[PET-OMat-S (machine-learned potential)] IrCo2Ni in P2_1/m: average volume per atom = 11.9 Å3/atom
[PET-MAD-S 1.6 (machine-learned potential)] Ba6In2NF in Fm-3m, uniaxial [001] strain of -1.2%: average volume per atom = 34.2 Å3/atom
[PBEsol] Zn2InAlO5 in P6_3/mmc, (0001)-plane biaxial strain: +2%: average volume per atom = 11.6 Å3/atom
[rev-vdW-DF2] TaPt2Te6 in C2/m, at p = 4.5 GPa: average volume per atom = 24.6 Å3/atom
[PBEsol] Mo3Ru3Al5 in Cm, (001)-plane biaxial strain: -2.4%: average volume per atom = 14.2 Å3/atom
[WC] CsAgF3 in I4/mcm: average volume per atom = 17.3 Å3/atom; vs measured: volume 17.94 Å³/atom (diffraction)
[PBEsol] CoPtNi in P3m1, uniaxial [11-20] strain of +0.75%: average volume per atom = 12.3 Å3/atom
[PBEsol] CsZn4As3 in P4/mmm: average volume per atom = 22.5 Å3/atom; vs measured: volume 23.08 Å³/atom (200 K, diffraction)
[r2SCAN] InGa2As3 in P6_3mc: average volume per atom = 24.6 Å3/atom
[PBE+D4] aluminum antimonide in F-43m: average volume per atom = 29.1 Å3/atom; vs measured: volume 28.86 Å³/atom (diffraction)
[MACE-MPA-0 (machine-learned potential)] EuSrSeTe in R3m, uniaxial [0001] strain of -1.5%: average volume per atom = 32.9 Å3/atom
[Stillinger-Weber (force field)] CdZn3SSe3 in R3m, uniaxial [1-100] strain of -1%: average volume per atom = 23.1 Å3/atom